Calculated properties

trigonal LaLuO3 (lanthanum lutetium oxide) (P3m1, No. 156), (11-20) facet, film thickness 7.5 Å; PBE; surface energy: 0.94 J/m²
Ta2WMo (Immm); PBEsol; density of states within about 0.2 eV of the Fermi level: 0.695 states/eV per atom; mean Fermi velocity: 5.998 10⁵ m/s; shear modulus (Hill average): 85.46 GPa; Young's modulus (Hill average): 230.5 GPa; Poisson's ratio (Hill average): 0.349; longitudinal speed of sound in a polycrystal: 4.764 km/s
trigonal Al1 In2 P2 Sb1 (P3m1, No. 156); PBE+D4; density of states within about 0.4 eV of the Fermi level: 0.083 states/eV per atom
In3Se2S (Cm), sheet, 1 layer; HSE06@PBE; ionization potential: 6.56 eV
CdZnO2 (Cmmm); PBE+D3(BJ); volume: 14.8 Å³ per atom
rhombohedral Bi2Te3 (dibismuth tritelluride) (R-3m, No. 166); PBE+D4; volume: 33.6 Å³ per atom [lab value: volume 33.95 Å³/atom (diffraction)]
Ge3C2 (Cm), B substituting for C (site 3 of 4), 25% B; SCAN; density of states within about 0.4 eV of the Fermi level: 0.113 states/eV per atom
InSbTe3, Pb substituting for Sb in a sheet, 25% Pb; PBEsol (remark: doubtful); work function: 4.91 eV